r2SCAN run on Mg3SSeTe [Imm2, #44] finished: calculated E_gap = 2.54 eV
r2SCAN run on Mg3CdS4 [P-43m] finished: highest Γ-point phonon frequency of the simulation cell = 339.9 cm⁻¹, MgS–CdS mixing energy (F-43m endmembers as reference) = -0.124 meV per atom
PBEsol run on L21 ScPd2In, at the lattice parameters of TiPd2In (remark: without LO-TO splitting) finished: maximum zone-center phonon frequency (no LO-TO splitting) = 239 cm⁻¹
r2SCAN run on NaO2Cl [Cmcm, #63] finished: ⟨ε∞⟩ = 2.567, mean long-wavelength refractive index = 1.602
HSE06 run on LiZnPO4 [I-4, #82], uniaxial [100] strain of -0.5% finished: calculated lowest direct bandgap = 7.160 eV
HSE06 run on L12 TaCo3 [Pm-3m, #221], (001) biaxial strain, ε = -0.75% finished: mean atomic volume = 11.4 Å³/atom [experimental value: unstrained TaCo3 (Pm-3m): volume 12.36 Å³/atom (diffraction)]
PET-MAD-S 1.6 (machine-learned potential) run on Mg2ZnO3 [Immm, #71], +2.4% [010]/[100] shear strain finished: E(ε) − E(0) = 2.248 meV per atom, shear stress = 3.166 GPa
MS-PBEl run on TiNb2Si2C5 [P3m1, #156] finished: ΔEf = -0.02 eV/atom